DFT results

compound; space group; case; functional; volume [Å³/atom]; lab value
CoNiYO4; Pnma, orthorhombic; -; r2SCAN+U; 12.3; -
Zr3BN5; P2/m, monoclinic; -; DFT-r2SCAN; 11.9; -
Au3V2P3; Pmmn, orthorhombic; -; r2SCAN+rVV10; 15.2; -
SnFe4Se3S2; Cmcm, orthorhombic; -; r2SCAN+rVV10; 21.1; -
GaTiFe2; Fm-3m, cubic; -; DFT-r2SCAN; 13.2; volume = 12.54 Å³/atom (diffraction)
RuTa; P2/m, monoclinic; -; DFT-r2SCAN; 15.7; RuTa (P4/mmm): volume = 15.79 Å³/atom (diffraction)
SnSrN2; R-3m, rhombohedral; -; r2SCAN+rVV10; 14.3; -
ZnLiAsSe4; I-4, tetragonal; -; HSEsol; 25.1; -
CrBF6; P-1, triclinic; -; r2SCAN+U; 12.9; -
AlBe5Ni12Si6; P3, trigonal; -; DFT-r2SCAN; 10.3; -
Sc5Ni2Bi; I4/mcm; no spin; DFT-r2SCAN; 20.4; -
LiCuBe4; F-43m; -; DFT-r2SCAN; 9.1; -
MoRb10As14O2S2I2; P1, triclinic; -; DFT-r2SCAN; 37.4; -
PtY2O5; Immm, orthorhombic; -; DFT-r2SCAN; 13.2; -
ZrBaSe3; C2/m, monoclinic; without spin polarization; r2SCANh; 29.3; -
SrSi6; Cmcm, orthorhombic; -; DFT-r2SCAN; 19.2; -